DFT results

formula & space group & case & functional & remark & result & lab value \\
\hline
PtGe3Se3Te & P4/mmm & - & r2SCAN & - & density of states within about 0.2 eV of the Fermi level 0.267 states/eV per atom & - \\
AlIn3As3Sb & R3m & - & PET-OMat-S (machine-learned potential) & - & elastic constant C44 22.04 GPa; Poisson's ratio (Hill average) 0.280; Vickers hardness (empirical estimate) 3.643 GPa; longitudinal speed of sound in a polycrystal 3.966 km/s; transverse speed of sound in a polycrystal 2.193 km/s; elastic Debye temperature 234.9 K & - \\
cubic K3Sb & - & P = 1 GPa & PBE & - & mean electron mass 0.13 m_e & - \\
delafossite InCuO2 & R-3m & - & r2SCAN & - & mean electron mass 0.50 m_e & - \\
Zn3CdO4 & Pm & +2% axial strain along [010] at fixed cross-section & PBEsol & - & mean distance to the nearest neighbour 2.003 Å; shortest distance from Cd to its first shell of neighbours 2.163 Å; longest distance from Cd to its first shell of neighbours 2.219 Å & - \\
Ti2SrCaO6 & P4mm & - & PBE & - & volume 12.2 Å³/atom & - \\
AlGaSb2 & Cm & Cm-type order, 56% pairs of dissimilar atoms & r2SCAN & - & volume 29.2 Å³/atom & - \\
NaNCO & R3m & - & PBE & without LO-TO splitting & top optical phonon 2243 cm-1 & - \\
Mg4SeTe3 & P3m1 & -0.75% biaxial strain in the (0001) plane & PBE & - & lowest optical phonon at the zone centre (negative if imaginary) 30.81 cm⁻¹; mean electronic relative permittivity 5.356 & - \\
SnBaAg2S4 & C2/m & - & SCAN & doubtful: it includes the strain energy of another functional's geometry & energy of formation -0.73 eV/atom & - \\
cubic pyrochlore Ta2Ca2O7 & - & ε_biax = +0.75% in the (111) plane & PBEsol & - & lattice constant a 10.46 Å; density 6.428 g/cm³; mean distance to the nearest neighbour 2.054 Å; shortest distance from O to its first shell of neighbours 1.971 Å; longest distance from O to its first shell of neighbours 2.268 Å; strain normal to the (111) plane -0.399 % & unstrained Ta2Ca2O7 (pyrochlore, Fd-3m): a = 10.42 Å \\
NbZrC2 & R-3m & - & LDA (VWN) & - & density of states at the Fermi level 0.326 states/eV per atom; mean Fermi velocity 6.797 10⁵ m/s & - \\
HfOsSi & P-62m & -1.2% uniaxial strain along [11-20] & PBEsol & - & volume 15.3 Å³/atom & - \\
Al5InN6 & Cm & ε_biax = +1.2% in the (100) plane & r2SCAN & - & volume 11.3 Å³/atom & - \\
Ge3C & R3m & - & PBEsol & - & density of states within about 0.2 eV of the Fermi level 0.157 states/eV per atom & - \\
Zn3Mg4O7 & Imm2 & ε_biax = +3% in the (010) plane, all other strains zero & PBE & - & computed smallest direct gap 1.942 eV & - \\
NbLaO4 & P2/c & cell parameters taken from YNbO4 & PBEsol & - & mean distance to the nearest neighbour 1.953 Å; mean distance from the La site to its 8 nearest neighbours 2.374 Å & - \\
AsAlN2 & P3m1 & - & PET-OMat-S (machine-learned potential) & - & elastic constant C11 262.4 GPa; elastic constant C12 136.5 GPa; elastic constant C13 23.83 GPa; elastic constant C33 73.76 GPa; elastic constant C44 -7.84 GPa & - \\
TaRu3 & P63/mmc & - & PET-OMat-S (machine-learned potential) & - & energy relative to the Pm-3m structure 3.64 meV/atom & - \\
HfGeO4 & Cmmm & ε_biax = -2.4% in the (010) plane & PBEsol & - & volume 10.5 Å³/atom & unstrained HfGeO4 (I41/a): volume = 10.34 Å³/atom (diffraction) \\
cubic perovskite TiCaO3 & - & - & GLLB-SC & - & mean electron mass 0.72 m_e & - \\
TiGe & R-3m & - & r2SCAN & - & density of states within about 0.2 eV of the Fermi level 0.839 states/eV per atom; mean Fermi velocity 3.897 10⁵ m/s & - \\
PtZrSi & F-43m & - & r2SCAN & - & volume 19.0 Å³/atom & PtZrSi (Pnma): volume = 16.17 Å³/atom (295 K, diffraction) \\
Sn2AlMn2In & P4mm & in the ferromagnetic phase & LDA & - & computed band gap 0.00 eV & - \\